- rhombohedral beta-CuCNS, W replacing Cu, site fraction 1/8: HSE06 (remark: doubtful) calculated max. energy gap near EF 0.860 eV; vs lab value: CuCNS (β, R3m): optical gap = 3.6 eV (p-type, absorption edge at 345 nm, diffuse reflectance)
- fergusonite LaNbO4 in C2/c, Re substituting for Nb, 1 in 4: HSE06 calculated max. energy gap near EF 2.280 eV, calculated energy of the lowest unoccupied state relative to the highest occupied state 2.280 eV, net spin magnetisation per cell 2 μB; vs lab value: undoped LaNbO4 (monoclinic fergusonite, C2/c): band gap = 4.35 eV (powder, UV-vis diffuse reflectance)
- Y5LuRu4Ni2 in I4/mmm, #139: r²SCAN shear sound speed (polycrystalline) 2.470 km s⁻¹, elastic Debye temperature θD 306.9 K
- YNi2Ga in P6_3/mmc, #194: r²SCAN a-axis lattice constant 4.110 angstrom, lattice constant c 8.914 angstrom, calculated density 7.031 g/cm^3, mean NN distance 2.508 angstrom, minimum atomic pair distance r_min 2.428 angstrom